Computed values

formula	space group	system	method	remark	result	lab value
GdPd	Pm-3m	-	DFT-r2SCAN	-	formation enthalpy -0.80 eV per atom	GdPd (Cmcm): formation enthalpy -165.2 kJ/mol, or -0.8561 eV/atom (powder, direct synthesis calorimetry)
Pd4Cu	I4/mmm	-	DFT-r2SCAN	-	average volume per atom 14.3 A^3/atom	-
CoTa2O6	P42/mnm	-	DFT-r2SCAN	-	shear modulus μ 90 GPa; elastic modulus 236 GPa	-
Ba2Nb15O32	R-3	-	DFT-r2SCAN	-	formation enthalpy -2.89 eV per atom	-
Be2SnGeAs4	I-4	Si on As's site	r2SCAN, against HSE06's band edges	-	E_A − E_V 0.07 eV; energy separation between the deepest defect level and the nearest band edge 0.07 eV	-
CsCu3S2	P-3m1	-	DFT-r2SCAN	-	formation enthalpy -0.63 eV per atom	-
Zr2N2S	P6_3/mmc	-	r2SCAN (on a learned potential's structures, which DFT didn't relax again where its forces were small, with any size correction from that potential's own relaxations)	-	interstitial Cu migration barrier along the lowest-energy path 2.172 eV	-
Sc2Ge	Pnma	-	DFT-r2SCAN	-	mean formation energy of a set of vacancies 1.51 eV	-
pyrite copper ditelluride	-	-	DFT-r2SCAN	-	shear modulus μ 23 GPa; elastic modulus 60 GPa	-
TaSi	Immm	(110) surface	DFT-r2SCAN	-	WF 4.86 eV	-
Ba3Ag2S4	C2/m	-	DFT-r2SCAN	-	density 5.22 g/cm3; decomposition energy ΔE_d (compound minus competing phases) 25 meV/atom; E_coh 4.28 eV per atom	-
Th4C2O	C2/m	-	DFT-r2SCAN	the magnetic order is undecided	maximum local moment m_max 0.08 μB; μ_0M 0.00 T; magnitude of the spin polarization at the Fermi level 0.00 %	-